DFT results

PtB [I4/mmm]
functional: DFT-PBE
bulk modulus: 189 GPa

N5 Nb3 Ta1 Y1 [R3̄m]
functional: DFT (r2SCAN)
bulk modulus: 300 GPa

Ag1 Cd2 Pd1 [P4/mmm]
functional: DFT (r2SCAN)
bulk modulus: 103 GPa

Cr1 Ni1 Si1 [Pnma], nonmagnetic calculation
functional: DFT (r2SCAN)
bulk modulus: 229 GPa

H2 N3 Nb4 Os1 [P6̄m2]
functional: DFT (r2SCAN)
bulk modulus: 313 GPa

YPt [Pm-3m]
functional: DFT-PBE
bulk modulus: 112 GPa

Gd1 Ir1 Sn1 [P6̄2m]
functional: DFT (r2SCAN)
bulk modulus: 127 GPa

La1 Pt3 S4 [Pm3̄n]
functional: DFT (r2SCAN)
bulk modulus: 126 GPa

Gd1 Rb1 S2 [R3̄m]
functional: DFT (r2SCAN)
bulk modulus: 45 GPa

C4 Ti1 V4 [I4/m]
functional: DFT (r2SCAN)
bulk modulus: 237 GPa

half-Heusler titanium nickel tin
functional: DFT (r2SCAN)
bulk modulus: 137 GPa
measured: bulk modulus 124.9 GPa

ErV2B6 [P6/mmm]
functional: DFT-PBE
bulk modulus: 238 GPa

B1 Be1 Fe1 [P6̄2m]
functional: DFT (r2SCAN)
bulk modulus: 215 GPa

Ti4Nb3Ga [Im-3m]
functional: DFT-PBE
bulk modulus: 131 GPa

Co2 F6 Zn1 [Immm]
functional: r2SCAN+rVV10
bulk modulus: 146 GPa

Be4 Fe1 Ni3 [P4/mmm]
functional: DFT (r2SCAN)
bulk modulus: 187 GPa

TaVC2 [R-3m]
functional: DFT (r2SCAN)
bulk modulus: 296 GPa

C54 RuAl₂
functional: DFT-PBE
bulk modulus: 168 GPa

Ruddlesden–Popper Sr₃Ti₂O₇
functional: DFT-PBE
bulk modulus: 138 GPa

Ba1 Cl2 O2 Si1 [P6₃/mmc]
functional: r2SCAN+rVV10
bulk modulus: 37 GPa

B1 Cr3 O6 [Pnma]
functional: r2SCAN+U
bulk modulus: 219 GPa

PbB2O3F2 [Pmn21]
functional: r2SCAN+rVV10
bulk modulus: 88 GPa

B2 Os1 Pt1 Yb1 [C2/c]
functional: DFT (r2SCAN)
bulk modulus: 172 GPa

RbH₂PO₄ (rubidium dihydrogen phosphate) [P2₁]
functional: DFT (r2SCAN)
bulk modulus: 24 GPa

NaLiTe [P63/mmc]
functional: DFT (r2SCAN)
bulk modulus: 23 GPa

Br5 Hg2 I3 K4 [P1]
functional: r2SCAN+rVV10
bulk modulus: 12 GPa

B6 Gd1 Ti1 V1 [Pmma]
functional: DFT-PBE
bulk modulus: 219 GPa

B2 Co1 Ru5 Zr2 [P4/mbm]
functional: DFT (r2SCAN)
bulk modulus: 249 GPa

Au1 Pd1 Si2 Zr1 [I4̄m2]
functional: DFT-PBE
bulk modulus: 153 GPa

Gd4Pt3Tl4 [P-43m]
functional: DFT (r2SCAN)
bulk modulus: 64 GPa

MgCd3Se4 [I-42m]
functional: r2SCAN+rVV10
bulk modulus: 53 GPa

B3 Na2 O1 [I4/mmm]
functional: r2SCAN+rVV10
bulk modulus: 109 GPa